formula; space group; functional; remark; result; observed
P42/nmc HfO2(100) on Fd-3m Si(100), fit 2; -; r2SCAN+rVV10; -; "shortest distance across 1.70 Å; interface dipole -2.31 eV"; -
MgBr2 on SnSe; -; r2SCAN+rVV10 with HSE06 band edges; this method failed a lab check: barrier for holes; hole barrier from the lower sheet into the upper 3.42 eV; -
Aea2 Si2CN4(100)/Fm-3m BaTe(100) interface; -; r2SCAN+rVV10; -; "work of separation 0.524 J/m²; shortest distance across 2.64 Å; interface dipole 1.05 eV"; -
Fm-3m Al(100) on Cmc21 SrBi2Ta2O9(100); -; r2SCAN+rVV10; -; "shortest distance across 1.80 Å; interface dipole -0.689 eV"; -
F-43m CdS(110)/Pmc21 AlInN2(100) [wurtzite (11-20)] stack; -; r2SCAN+rVV10 with HSE06 band edges; -; "valence offset (film less substrate) 0.378 eV; conduction offset (film less substrate) -0.0265 eV"; -
Fm-3m NaF(100)/Pm-3m Ca3BiN(100) stack; -; r2SCAN+rVV10 with HSE06 band edges; -; "valence offset (film less substrate) -7.15 eV; conduction offset (film less substrate) 0.976 eV"; -
4H-SiC with a La0.9Ca0.1O1.45 overlayer; -; r2SCAN with hybrid band edges; a learned potential made the glass; hole barrier 1.89 eV; -
Fm-3m BaO(100)/I41/a BaMoO4(112) stack, coincidence cell 2; -; r2SCAN+rVV10 with HSE06 band edges; -; "valence offset (film less substrate) 3.07 eV; conduction offset (film less substrate) 0.770 eV"; -
I-42m Ag2ZnSnS4(001)/Ibam SiS2(110) stack, coincidence cell 2; -; r2SCAN+rVV10 with HSE06 band edges; -; "valence offset (film less substrate) 2.04 eV; conduction offset (film less substrate) -0.510 eV"; -
I4/mmm In(101)/P4/mmm MnAl(001) interface; -; r2SCAN+rVV10; -; "work of separation 2.27 J/m²; shortest distance across 2.75 Å; contact potential 0.138 eV"; -
P-31m BaSb2O6(10-12)/P63mc GaN(11-20) interface; -; r2SCAN+rVV10; -; "work of separation 1.55 J/m²; shortest distance across 1.94 Å; interface dipole -0.623 eV"; -
orthorhombic ZrTi2Ni; Cmcm, #63; r2SCAN; -; "shear modulus 46 GPa; Young's modulus 123 GPa"; -
Fm-3m Ag(111) on R-3 ZnGeO3(0001); -; r2SCAN+rVV10; -; "shortest distance across 2.70 Å; interface dipole -0.0379 eV"; -
P-3m1 Tm2O2S(0001)/I4/mcm SrS2(100) stack; -; r2SCAN+rVV10 with HSE06 band edges; 4f levels left out; "valence offset (film less substrate) -1.38 eV; conduction offset (film less substrate) 0.378 eV"; -
Ru(0001)/Y2SiO5(−111); -; r2SCAN+rVV10 with HSE06 band edges; -; electron barrier 2.94 eV; -
Ti5Si3; P63/mcm; r2SCAN; -; bulk modulus 148 GPa; bulk modulus = 140 GPa (single crystal, Hill average of elastic constants measured by resonance)
P-3m1 Li2CeP2(0001) on P-6m2 InSe(0001); -; r2SCAN+rVV10 with HSE06 band edges; -; "valence offset (film less substrate) 1.20 eV; conduction offset (film less substrate) 1.53 eV"; -
P6/mmm LaCu2(10-10)/Fm-3m NaF(100) contact; -; r2SCAN+rVV10 with HSE06 band edges; this method failed a lab check: a barrier's change between two metals on one substrate; "electron barrier 2.75 eV; hole barrier 6.08 eV"; -
P63/mmc Mg(0001)/C2/m CuAl(11-2) interface, coincidence cell 2; -; r2SCAN+rVV10; -; "work of separation 1.86 J/m²; shortest distance across 2.50 Å; contact potential -0.516 eV"; -
interface between Be and AlAs(001); -; r2SCAN; -; interface energy 1.67 J/m²; -
Cmcm BaZnOS(001)/P-6m2 GaSe(0001) stack; -; r2SCAN+rVV10 with HSE06 band edges; -; "valence offset (film less substrate) 0.601 eV; conduction offset (film less substrate) 2.20 eV"; -
zinc-blende ZnTe; -; HSE06; -; theoretical band gap 2.24 eV; band gap = 2.3 eV (zincblende)
monolayer SnS2 stacked on monolayer antimonene; -; r2SCAN+rVV10; unreliable, as it has next to no gap; "binding energy 11.5 meV/Å²; spacing 3.61 Å; interface dipole 0.0495 eV"; -
AlxGa1−xN (x = 0.125)/AlxGa1−xN (x = 0.75) heterostructure on a (0001) AlN substrate; -; HSE06 + SOC; this method failed a lab check: barrier for holes; hole barrier from the first layer into the second 0.645 eV; -
C2/c BiVO4(010)/Cmcm Gd3NbO7(010) interface; -; r2SCAN+rVV10; -; "work of separation 1.20 J/m²; shortest distance across 2.04 Å; interface dipole 0.231 eV"; -
P4/nmm ZrSiS(001)/P212121 BaGeO3(001) interface; -; r2SCAN+rVV10; -; "shortest distance across 2.31 Å; interface dipole 1.77 eV"; -
rhombohedral Ca2AsI; R-3m, #166; DD-r2SCANH with spin-orbit coupling; -; theoretical band gap 2.59 eV; -
I41md NbP(101)/P21/c As2Se3(010) interface; -; r2SCAN+rVV10; -; "shortest distance across 2.36 Å; interface dipole -0.279 eV"; -
Pmmn CuTe(001)/Fm-3m KBr(100) interface; -; r2SCAN+rVV10; -; "shortest distance across 3.90 Å; interface dipole 0.122 eV"; -
C2/m TaTe2(20-1)/Fd-3m MgAl2O4(111) contact; -; r2SCAN+rVV10 with HSE06 band edges; this method failed a lab check: a barrier's change between two metals on one substrate; "electron barrier 5.66 eV; hole barrier 1.61 eV"; -
orthorhombic La3CuGe3; Imm2, #44; r2SCAN; -; volume 25.0 Å³/atom; -
Pnna SnWO4(010) on P63mc ZnO(11-20); -; r2SCAN+rVV10 with HSE06 band edges; -; "valence offset (film less substrate) 0.847 eV; conduction offset (film less substrate) 0.103 eV"; -